{"formula": "AlCl3", "sg": "C2/m", "xc": "r2SCAN+rVV10", "average volume per atom [Å^3/atom]": 22.1, "measured": "volume = 22.09 Å³/atom (diffraction)"}
{"formula": "spinel CoMn₂O₄", "xc": "r2SCAN+U", "E above hull [meV atom⁻¹]": 0.0, "crystal density [g/cm^3]": 5.07}
{"formula": "SrMg3TiN4", "sg": "Cm", "xc": "DFT (r2SCAN)", "remark": "without LO-TO splitting", "highest Γ-point phonon frequency [cm^-1]": 771}
{"formula": "ScRhSi₂", "sg": "Pnma", "xc": "HSE06 + spin-orbit coupling", "intrinsic Seebeck coefficient along the c axis at 300 K [uV/K]": 2, "intrinsic Seebeck coefficient along the c axis at 600 K [uV/K]": 3, "intrinsic Seebeck coefficient along the c axis at 900 K [uV/K]": 2}
{"formula": "ScWO4", "sg": "Cmmm", "case": "at 300 K", "xc": "r2SCAN+U", "50% quantile of the κL-weighted phonon frequency distribution [cm^-1]": 93, "90% quantile of the κL-weighted phonon frequency distribution [cm^-1]": 254}
{"formula": "TlSrVO₄", "sg": "P2₁2₁2₁", "xc": "DFT (r2SCAN)", "remark": "signs depend on the cell's orientation", "r41^el [pm/V]": -0.03, "r52^el [pm/V]": -0.03, "r63^el [pm/V]": -0.03}
{"formula": "Ba₂ZnSe₂F₂", "sg": "P-4m2", "xc": "DFT (r2SCAN)", "Ba c-axis RMS displacement at 298 K [Å]": 0.107, "Ba RMS displacement ⊥ c at 298 K [Å]": 0.091, "Zn c-axis RMS displacement at 298 K [Å]": 0.100, "Zn RMS displacement ⊥ c at 298 K [Å]": 0.112, "Se c-axis RMS displacement at 298 K [Å]": 0.105, "Se RMS displacement ⊥ c at 298 K [Å]": 0.098}
{"formula": "LaYPd₄Sn₂", "sg": "P-6m2", "xc": "DFT (r2SCAN)", "intrinsic resistivity at 300 K [μΩ cm]": 23.0}
{"formula": "Cu₂MnSbS₄", "sg": "I-42m", "xc": "DFT (r2SCAN)", "remark": "has imaginary modes", "min. phonon freq. (imag. as negative) [cm^-1]": -25}
{"formula": "AgVOF₄", "sg": "P2₁/c", "xc": "DFT (r2SCAN)", "ν of the strongest IR band [cm^-1]": 641, "intensity of the strongest IR band [km/mol]": 570, "total IR intensity [km/mol]": 2670, "largest ωLO among the polar modes [cm^-1]": 1010}
{"formula": "Lu₂CAt₂", "sg": "P-3m1", "xc": "r2SCAN+rVV10", "one-dimensional r.m.s. amplitude of vibration of lutetium atoms at 298 K [Å]": 0.088, "one-dimensional r.m.s. amplitude of vibration of carbon atoms at 298 K [Å]": 0.095, "one-dimensional r.m.s. amplitude of vibration of astatine atoms at 298 K [Å]": 0.095}
{"formula": "SmN", "sg": "Fm-3m", "xc": "hybrid DFT (HSE06)", "undoped conductivity σ divided by scattering time τ at 600 K [×10¹⁸ per Ω m s]": 0.020, "undoped conductivity σ divided by scattering time τ at 900 K [×10¹⁸ per Ω m s]": 0.31}